Compound & Space group & Case & experimental value & Theory & Remark & Result \\
\hline
Ir2Pb2O7 & Fd-3m, cubic & ε_biax = +2% in the (111) plane & - & GGA-PBEsol & - & volume 12.6 Å³/atom \\
brownmillerite Ba2In2O5 & - & - & volume 16.97 Å³/atom (diffraction) & SevenNet-0+D3(BJ) (machine-learned potential) & - & volume 17.4 Å³/atom \\
corundum V2O3 & R-3c & +1.5% biaxial strain in the (0001) plane & unstrained V2O3 (R-3c): ordered moment 1.2 μB (for V) & PBEsol+U & - & largest spin moment on one atom 1.844 μB \\
RuFeTe2Se2 & P2/m, monoclinic & - & - & revPBE & doubtful & volume 20.5 Å³/atom \\
CuAuSn6Bi2 & C2, monoclinic & - & - & GGA-PBE & - & density of states within about 0.2 eV of the Fermi level 0.453 states/eV per atom \\
Ga2AlN3 & P3m1 & - & - & SevenNet-0 (machine-learned potential) & - & bulk modulus 188 GPa \\
CsCl-type AlRh & - & - & - & r2SCAN+rVV10 & - & density of states within about 0.2 eV of the Fermi level 0.233 states/eV per atom; shear modulus (Hill average) 108.8 GPa; Young's modulus (Hill average) 280.3 GPa; elastic constant C11 337.6 GPa; elastic constant C12 161.3 GPa; elastic constant C44 125.3 GPa \\
InGa2N3 & P3m1, trigonal & - & - & MACE-MPA-0 (machine-learned potential) & - & volume 13.0 Å³/atom \\
SrSi2 & P4132 & -4.5% biaxial strain in the (111) plane, other dimensions held & - & PET-OMat-S (machine-learned potential) & without LO-TO splitting & top optical phonon 468 cm-1 \\
HfSiO4 & I-4m2, tetragonal & - & HfSiO4 (hafnon (zircon structure), I41/amd): formation enthalpy -3.5422 eV/atom (298 K, drop solution calorimetry) & GGA-PBE & - & energy of formation -2.98 eV/atom \\
K2Te & Fm-3m, cubic & (110) plane strained biaxially by +1%, remaining dimensions unchanged & - & PBE0@PBE & - & calculated band gap 3.48 eV \\
PbSb2O6 & P-31m, trigonal & - & - & r²SCAN & - & calculated smallest direct gap 2.998 eV \\
WZ AlAs & - & - & AlAs (zincblende, F-43m): band gap 2.23 eV (0 K) & HSEsol & - & calculated band gap 2.37 eV \\
zinc-blende AlSb & - & - & volume 28.86 Å³/atom (diffraction) & GGA-PBE & - & volume 30.4 Å³/atom \\
Cu2CoAg & Pmmm, orthorhombic & - & - & MACE-MPA-0 (machine-learned potential) & - & lowest optical phonon at the zone centre (negative if imaginary) 104.9 cm⁻¹ \\
CuAgTa2O6 & R32, rhombohedral & - & - & MACE-MPA-0 (machine-learned potential) & - & bulk modulus 185 GPa \\